Mean speed of sound: theory against experiment

rock-salt SnTe (Fm-3m). Calculations give 2.45 km/s with r2SCAN+rVV10. In the lab it is 2.066 km/s (polycrystal, 295 K, ultrasonic pulse-echo).

Ti3SiC2 MAX phase. Calculations give 6.32 km/s with DFT-r2SCAN. Experiment gives 6.2 km/s (polycrystal).

fcc Cu. Calculations give 2.8 km/s with DFT-r2SCAN. Experiment gives 2.612 km/s (Debye average of CRC Handbook measured speeds).

MgSiO3 perovskite. Calculations give 7.27 km/s with DFT-r2SCAN. In the lab it is 7.272 km/s (300 K, Debye average from Brillouin data of Yeganeh-Haeri).

chalcopyrite CuInSe2 (I-42d). Calculations give 2.28 km/s with DFT-r2SCAN. In the lab it is 2.338 km/s and 2.229 km/s (polycrystal, 295 K, ultrasonic pulse-echo).

Pt (Fm-3m). Calculations give 1.74 km/s with DFT-r2SCAN. Measurements give 1.933 km/s (Debye average of CRC Handbook measured speeds).

Mg2Si (Fm-3m). Calculations give 5.56 km/s with DFT-r2SCAN. Experiment gives 5.35 km/s (resonant ultrasound).

half-Heusler TaFeSb. Calculations give 3.26 km/s with DFT-r2SCAN. Experiment gives 2.907 km/s (polycrystal, 300 K, ultrasonic pulse-echo).

KCdSb (P4/nmm). Calculations give 1.92 km/s with r2SCAN+rVV10. Experiment gives 1.736 km/s (polycrystal).

MgSiO3 (Pbca). Calculations give 5.48 km/s with DFT-r2SCAN. Experiment gives 5.376 km/s (measured elastic constants).

PbF2 (Fm-3m). Calculations give 2 km/s with DFT-r2SCAN. Experiment gives 1.94 km/s (Debye-model mean phonon velocity).

spinel ZnFe2O4 (Fd-3m). Calculations give 4.21 km/s with r2SCAN+U. In the lab it is 4.192 km/s (Hill average of ultrasonic elastic constants of Li et al.) and 3.845 km/s (single crystal, Hill average of ultrasonic elastic constants of Watanabe et al.).